First-principles data

Compound & Space group & Case & Method & Remark & Result & observed \\
\hline
Ag$_2$CuAl$_9$ & P4/mmm & - & PET-OMat-S (machine-learned potential) & without LO-TO splitting & top optical phonon 309 cm-1 & - \\
hcp elemental iron & - & under biaxial strain of +1.5% in the (10-10) plane & DFT (PBEsol) & doubtful & density of states within about 0.2 eV of the Fermi level 1.301 states/eV per atom; mean Fermi velocity 3.525 10⁵ m/s & - \\
TiHf$_2$NbSi$_8$ & Pmm2 & - & DFT (r2SCAN) & - & volume 15.3 Å³/atom & - \\
CoCu$_3$ & Cmmm & - & DFT (PBEsol) & - & energy of formation 0.12 eV/atom & - \\
NaCl-type stannous sulfide & - & - & hybrid DFT (HSE06) & doubtful: the k-points may have missed a band edge, or a crossing of bands & computed band gap 0.28 eV & SnS (Pnma): band gap 1.01 eV (powder, diffuse reflectance spectroscopy) \\
Ti$_6$ZnSn & P-6m2 & under biaxial strain of +1% in the (11-20) plane & DFT (PBEsol) & - & energy relative to the unstrained cell 1.759 meV/atom; mean in-plane stress, positive in tension 2.092 GPa & - \\
RbNaBi$_2$O$_4$ & C2 & - & SevenNet-0+D3(BJ) (machine-learned potential) & doubtful: it relaxed to a cell whose proportions differ from the given one's by over 8% & lowest optical phonon at the zone centre (negative if imaginary) 59.17 cm⁻¹ & - \\
Rb$_2$N$_2$O$_3$Se$_2$S & Pm & under biaxial strain of +0.8% in the (001) plane & DFT (PBEsol) & doubtful & mean electron mass 1.26 m_e & - \\